Computed values

We ran rev-vdW-DF2 on ThOSe [P4/nmm] and found that its lattice constant a is 4.027 Å and its lattice constant c is 7.055 Å. In the lab, ThOSe (P4/nmm) shows a = 4.018, c = 7.02 Å (100 K, diffraction).
We ran r²SCAN+rVV10 on Ag3VO4 [C2/c] and found that its lattice constant a is 9.834 Å, its lattice constant b is 4.973 Å, its lattice constant c is 10.180 Å and its cell angle β is 115.15 degrees. In experiments on Ag3VO4 (C2/c), a = 10.176, b = 4.978, c = 10.214 Å (single crystal, 100 K, single-crystal X-ray diffraction, on the paper's own axes).
When cubic Laves phase Al2Ce is calculated with revTPSS, the lattice constant a is 7.891 Å. When it is measured, a = 8.06 Å (C15 (Cu2Mg type), diffraction).
We ran revPBE+D3 on YB4 [P4/mbm] and found that its lattice constant a is 7.031 Å and its lattice constant c is 3.976 Å. In the lab, it shows a = 7.12, c = 4.04 Å (UB4 type).
We ran optB88-vdW on SnP2S6 [R3] and found that its lattice constant a is 6.070 Å and its lattice constant c is 19.474 Å. When it is measured, a = 5.999, c = 19.424 Å (layered rhombohedral R3, hexagonal setting).
When Ti3O5(OH)2 [C2/m] is calculated with r²SCANh, the lattice constant a is 16.043 Å, the lattice constant b is 3.725 Å, the lattice constant c is 9.403 Å and the cell angle β is 98.89 degrees.
We ran r²SCAN+D4 on K2S [Fm-3m] and found that its lattice constant a is 7.382 Å. Measurements on it find a = 7.4 Å (cF12).
When Cr2GaC [P63/mmc] is calculated with AM05, the lattice constant a is 2.825 Å and the lattice constant c is 12.382 Å. In experiments on it, a = 2.88, c = 12.61 Å.
When CuP2 [P21/c] is calculated with PBE0, the lattice constant a is 5.805 Å, the lattice constant b is 4.812 Å, the lattice constant c is 7.530 Å and the cell angle β is 112.55 degrees. When it is measured, a = 5.8, b = 4.806, c = 7.526 Å (X-ray diffraction, on the paper's own axes).
When AlNb4C3 MAX phase is calculated with AM05, the lattice constant a is 3.114 Å and the lattice constant c is 24.145 Å. Experiment gives AlNb4C3 (P63/mmc) a = 3.13, c = 24.121 Å (powder, X-ray diffraction).
We ran r²SCAN+rVV10 on double perovskite TaYBa2O6 [Fm-3m] and found that its lattice constant a is 8.433 Å. Experiment gives it a = 8.435 Å (diffraction).
We ran revTPSS on B20 ReSi and found that its lattice constant a is 4.749 Å. When it is measured, a = 4.775 Å (FeSi type).
We ran optB86b-vdW on zinc-blende BeS and found that its lattice constant a is 4.861 Å. When BeS (F-43m) is measured, a = 4.85 Å (zincblende, 298 K).
When Sn2Rh [I4/mcm] is calculated with rev-vdW-DF2, the lattice constant a is 6.455 Å and the lattice constant c is 5.736 Å. In experiments on Sn2Rh (I4/mcm), a = 6.4, c = 5.64 Å (C16, above 500 C form).
We ran r²SCAN on cubic CaF2 and found that its lattice constant a is 5.435 Å. As measured, it has a = 5.45 Å.
When GaCl3 [C2/m] is calculated with BEEF-vdW, the lattice constant a is 12.156 Å, the lattice constant b is 7.364 Å, the lattice constant c is 7.200 Å and the cell angle β is 124.87 degrees.
We ran r²SCAN+D3 on La5Si3 [I4/mcm] and found that its lattice constant a is 7.995 Å and its lattice constant c is 13.879 Å. In the lab, it shows a = 7.953, c = 14.04 Å (Cr5B3 type).
When gamma-WAg2O4 [Fd-3m] is calculated with DFT-LDA, the lattice constant a is 9.119 Å. In experiments on it, a = 9.35 Å (powder).
We ran vdW-DF3-opt2 on Al2MnO4 spinel and found that its lattice constant a is 8.219 Å. When it is measured, a = 8.241 Å (spinel).
We ran vdW-DF3-opt2 on Na3WO4Cl [P4/nmm] and found that its lattice constant a is 7.482 Å and its lattice constant c is 5.311 Å. Measurements on it find a = 7.518, c = 5.36 Å (293 K, diffraction).
We ran r²SCANh on CuBaTeF [P4/nmm] and found that its lattice constant a is 4.422 Å and its lattice constant c is 9.417 Å. In the lab, it shows a = 4.43, c = 9.371 Å (cell quoted from ICSD entry 245624).
When Zn3As2 [P42/nmc] is calculated with vdW-DF2, the lattice constant a is 8.778 Å and the lattice constant c is 12.624 Å. Experiment gives it a = 8.32, c = 11.76 Å (Zn3P2 type).
When SrLiBO3 [P21/c] is calculated with r²SCAN, the lattice constant a is 6.496 Å, the lattice constant b is 6.692 Å, the lattice constant c is 7.706 Å and the cell angle β is 122.88 degrees. In experiments on it, a = 6.476, b = 6.684 Å (diffraction, on the paper's own axes).
When pyrophanite (TiMnO3) [R-3] is calculated with GGA-PBE, the lattice constant a is 5.137 Å and the lattice constant c is 14.325 Å. Experimentally, TiMnO3 (R-3) has a = 5.155, c = 14.18 Å (pyrophanite, ilmenite type, 298 K, X-ray diffraction).
When K2CeP2O8 [I41/amd] is calculated with LAK, the lattice constant a is 6.872 Å and the lattice constant c is 17.708 Å. In experiments on it, a = 7.032, c = 16.68 Å (diffraction).
When buetschliite (K2CaC2O6) is calculated with HSE06+D3, the lattice constant a is 5.346 Å and the lattice constant c is 17.871 Å. In the lab, it shows a = 5.38, c = 18.12 Å (X-ray diffraction).
When Bi4GeTe7 [P-3m1] is calculated with HSEsol, the lattice constant a is 4.318 Å and the lattice constant c is 24.167 Å. Experimentally, it has a = 4.352 Å (hexagonal).
When Fe2SrAs2 [I4/mmm] is calculated with vdW-DF-cx, the lattice constant a is 3.882 Å and the lattice constant c is 11.897 Å. As measured, Fe2SrAs2 (I4/mmm) has a = 3.92, c = 12.36 Å (tetragonal, 298 K).
We ran vdW-DF3-opt2 on MnI2 [P-3m1] and found that its lattice constant a is 4.087 Å and its lattice constant c is 6.712 Å. Measurements on it find a = 4.16 Å.
We ran B3LYP on orthorhombic NaBF4 and found that its lattice constant a is 6.886 Å, its lattice constant b is 6.311 Å and its lattice constant c is 6.847 Å. When it is measured, a = 6.842, b = 6.272, c = 6.795 Å (293 K, synchrotron powder XRD, on the paper's own axes).
We ran DFT-LDA on fluorite EuF2 and found that its lattice constant a is 5.659 Å. In the lab, it shows a = 5.84 Å (CaF2 type).
When OsGe2 [C2/m] is calculated with GGA-PBEsol, the lattice constant a is 8.998 Å, the lattice constant b is 3.091 Å, the lattice constant c is 7.665 Å and the cell angle β is 119.12 degrees.